Computed values

DFT (r2SCAN) run on Sn3CGe2 (Cm) finished: V/N = 24 A^3/atom
DFT-PBEsol run on ZrRuSi (P-62m) finished: V/N = 16 A^3/atom [lab value: volume 15.78 Å³/atom (diffraction)]
DFT-PBEsol run on ordered BaZr0.5Ti0.5O3 (P4/mmm) finished: V/N = 14 A^3/atom
SevenNet-0 (machine-learned potential) run on CuInSe2 (P63/mmc) finished: V/N = 27 A^3/atom [lab value: CuInSe2 (I-42d): volume 24.26 Å³/atom (diffraction)]
DFT-PBE run on YScAl2O6 (P-3m1) finished: V/N = 11 A^3/atom
r2SCAN+rVV10 run on Pb4SnS5 (I4/mmm) finished: V/N = 26 A^3/atom
PET-MAD-S 1.6 (machine-learned potential) run on ScTaP2 (P-6m2), P-6m2 order with 30% unlike pairs finished: V/N = 17 A^3/atom
GFN1-xTB (tight binding) run on In5Al2N7 (C2) finished: V/N = 16 A^3/atom